Simulation summary

NaSb in #14, structure from r2SCAN with the rVV10 vdW correction by G0W0@r²SCAN, plus r²SCAN's shift by spin-orbit coupling → calculated least direct gap 1.29 eV [experiment: band gap = 0.82 eV]
dreyerite (BiVO4) by vdW-DF-cx → calculated least direct gap 2.57 eV
K2CuNbS4 in #70, structure from r2SCAN with the rVV10 vdW correction by mBJ → calculated least direct gap 2.41 eV
KSi2P3 in #15 by HSE06 → calculated least direct gap 1.82 eV
CsYZnSe3 in #63, structure from r2SCAN with the rVV10 vdW correction by PBE0 → calculated least direct gap 3.80 eV [experiment: band gap = 2.29 eV (orthorhombic, single crystal, (001) face)]
rock-salt NaBr in Fm-3m by PBE → calculated least direct gap 4.07 eV [experiment: band gap = 7.5 eV (NaCl structure)]
CsHoZnTe3 in Cmcm, on the r2SCAN+rVV10 structure by r²SCANh (remark: 4f levels left out) → calculated least direct gap 2.23 eV [experiment: band gap = 2.12 eV (orthorhombic, approximate)]
tetragonal CsAuBr3 perovskite in #139, structure from r2SCAN with the rVV10 vdW correction by DD-r²SCANH → calculated least direct gap 0.72 eV [experiment: optical gap = 1.6 eV (distorted perovskite, optical reflectivity)]
RbSb in #19 by optB86b-vdW → calculated least direct gap 0.61 eV [experiment: band gap = 0.88 eV]
LaPO4 in P21/c by PBEsol → calculated least direct gap 4.83 eV [experiment: band gap = 8.7 eV]
In2BP3O12 in P63/m, on the r2SCAN structure by PBE0 → calculated least direct gap 6.82 eV
RbBO2 in R-3c by r²SCAN → calculated least direct gap 4.53 eV
Tl6SeI4 in #128, structure from r2SCAN with the rVV10 vdW correction by PBE0 → calculated least direct gap 2.51 eV [experiment: band gap = 1.86 eV]
hauerite (MnS2) in Pa-3 by SCAN → calculated least direct gap 1.27 eV
witherite (BaCO3) in #62 by optB86b-vdW → calculated least direct gap 4.42 eV
rocksalt LiI by HSE06+D3 → calculated least direct gap 5.76 eV [experiment: band gap = 6.1 eV (NaCl structure)]
rutile MgF2 in #136, single point on the r2SCAN geometry by CAM-B3LYP → calculated least direct gap 12.76 eV [experiment: band gap = 12.4 eV (reflectance)]
corundum-type Mg4Ta2O9 in #165 by HSE06 → calculated least direct gap 6.03 eV
Cs2AgBiCl6 double perovskite by HSEsol → calculated least direct gap 3.78 eV
Ca3ZrSi2O9 in #14 by HSE06+D3 → calculated least direct gap 6.60 eV
chalcopyrite AgInTe2 by PBEsol → calculated least direct gap 0.07 eV [experiment: smallest direct gap = 1.12 eV (300 K, absorption)]
baryte (BaSO4) by RPBE → calculated least direct gap 5.97 eV
Cs2Hg3S4 in #72 by revTPSS → calculated least direct gap 2.05 eV [experiment: band gap = 2.8 eV]
BaZnF4 in #36 by HSE06 → calculated least direct gap 7.15 eV
half-Heusler TiPtSn in #216 by vdW-DF-cx → calculated least direct gap 1.52 eV
K2Sn2S5 in C2/c by PBE0 → calculated least direct gap 3.34 eV
lorandite (TlAsS2), structure from r2SCAN with the rVV10 vdW correction by PBE0 → calculated least direct gap 3.05 eV [experiment: band gap = 1.8 eV (lorandite)]
Bi2ZnB2O7 in #32, single point on the r2SCAN geometry by CAM-B3LYP → calculated least direct gap 6.89 eV
Ba6SbB3S12 in P21/c, on the r2SCAN+rVV10 structure by G0W0@r²SCAN, plus r²SCAN's shift by spin-orbit coupling → calculated least direct gap 3.98 eV
cubic perovskite CsCaCl3, structure from r2SCAN with the rVV10 vdW correction by G0W0@PBE → calculated least direct gap 8.38 eV
rocksalt MgS in #225 by rev-vdW-DF2 → calculated least direct gap 3.70 eV
roquesite (CuInS2), single point on the r2SCAN geometry by mBJ → calculated least direct gap 0.72 eV [experiment: band gap = 1.55 eV (chalcopyrite, direct)]